How well do first-principles methods describe Ge(N2H6)F6·H2O (Pnma)?

Volume: calculated: r²SCAN+rVV10 8.02 Å³/atom | lab: 8.47 Å³/atom (diffraction)